Within HSE, tetragonal TlInTe2 is found to have a computed band gap of 1.1 eV. When TlInTe2 (I4/mcm) is measured, the band gap is 0.86 eV (indirect). Within HSE06 with spin-orbit coupling, orthorhombic SbBrF2 (space group Ama2) is found to have a share of the conduction edge's spins on one axis in HSE06 of 99 %, a spin splitting at the conduction edge in HSE06 of 66 meV, a band gap with spin-orbit coupling in HSE06 of 4.18 eV, a share of the valence edge's spins on one axis in HSE06 of 75 %, a spin splitting at the valence edge in HSE06 of 2 meV and a Rashba coefficient of the conduction edge in HSE06 of 0.94 eV Å. Within r²SCAN+U, rhombohedral WO3 (space group R3c) is found to have an energy of formation of -2.2 eV per atom. In the lab, WO3 (P21/c) shows a formation enthalpy of -842.9 kJ/mol. tetragonal MgIn2SnP4 (space group I-4) was studied in derived from G₀W₀@r²SCAN (with r²SCAN's spin-orbit coupling added), where its computed mismatch between 1.7 eV and the gap by G0W0 with spin-orbit coupling equals 0.00 eV. rhombohedral BiFeO3 (space group R3c) was studied in DFT-LDA, where its largest atomic moment equals 3.18 μB and its magnetisation equals 0.00 T. When BiFeO3 (R3c) is measured, the ordered moment is 3.9 μB (for Fe, give or take 0.2, including the spin that spreads onto neighbouring oxygen, at 5 K, by inelastic neutron scattering, on a single crystal). When BiFeO3 (rhombohedral R3c) is measured, the saturation magnetisation is 0.0149 T (film, 298 K, weak ferromagnetism, maximum field 30 kOe, substrate contribution subtracted, magnetic hysteresis loop). Within r²SCAN, orthorhombic Th2CuCH2 (space group Immm) is found to have a volume of 16 Å³ per atom. orthorhombic HfIrSi (space group Pnma) was studied in linear response in PBEsol, where its electron-phonon coupling λ equals 0.70. In experiments on it, the electron–phonon coupling constant is 0.5685 (orthorhombic Co2Si-type, ceramic, by McMillan's formula, McMillan relation with measured Tc and Debye temperature). Within r²SCAN, from the Fermi surface, cubic NaWO3 (space group Im-3) is found to have a mean plasma frequency of 5.39 eV. Within a fit to the RPA's screening (on r²SCAN's bands), orthorhombic LiCaAs (space group Pnma) is found to have an inverse range of the screening of 1.19 Å⁻¹. Within HSE, triclinic RbBi2Br7 (space group P-1) is found to have a computed band gap of 3.7 eV. MgCuSn (space group P4/nmm) was studied in GGA-PBEsol, where its volume equals 19 Å³ per atom. Measurements on MgCuSn (F-43m) find a volume of 20.09 Å³/atom (diffraction). Within r²SCAN, Nb2N (space group Pnnm) is found to have a net moment of 0.0 μB per atom. Within r²SCAN, tetragonal Cs2Cu2TiSe4 (space group P4_2/mcm) is found to have a volume of 28 Å³ per atom. In the lab, it shows a volume of 27.08 Å³/atom (153 K, diffraction). Within r²SCAN, orthorhombic Li2PdH3 (space group Cmcm) is found to have an energy of formation of -0.4 eV per atom. monoclinic Li2NiO3 (space group C2/m) was studied in r²SCAN+U, where its harmonic heat capacity per volume at 298 K by r2SCAN+U equals 3.68 MJ/(m³·K). Within r²SCAN, averaged at 300 K, GaTeCl (space group Pnnm) is found to have a mean hole mass of 0.492 mₑ. orthorhombic NaTaO3 (space group Pnma) was studied in HSE, where its computed least direct gap equals 4.21 eV. When it is measured, the band gap is 4.0 eV (perovskite, powder, solid-state synthesis at 850 °C). tetragonal Sr2AlSbO6 (space group P4/mmm) was studied in r²SCAN, where its mean electron mass equals 0.38 electron masses. orthorhombic LaNi4In (space group Cmmm) was studied in r²SCAN, where its computed band gap equals 0.0 eV. Hf2P3Se (space group P4mm) was studied in GGA-PBEsol, where its resistivity at 300 K of a square wire 8 nm wide equals 37.3 μΩ cm. Within GGA-PBEsol, Li2HgBr4 (space group Pmn21) is found to have a largest longitudinal piezoelectric stress coefficient of 0.28 C/m², a largest longitudinal piezoelectric strain coefficient of 21.0 pC/N, a largest longitudinal piezoelectric voltage coefficient of 296.1 mV m/N, a largest piezoelectric shear coefficient of 37.2 pC/N, a hydrostatic piezoelectric coefficient of 2.8 pC/N and a largest coupling of a longitudinal thickness vibration of 5.9 %. rhombohedral TbTa4C5 (space group R-3m) was studied in PBEsol, at 300 K with vibrations, where its volume at 300 K with vibrations by PBEsol equals 11.80 Å³ per atom. Within GGA-PBEsol, triclinic K5NaC6O18 (space group P1) is found to have a density of 2.10 g/cm³. Within r²SCAN+rVV10, orthorhombic Ca3Ti2ON4 (space group Immm) (no spin) is found to have a computed least direct gap of 1.19 eV.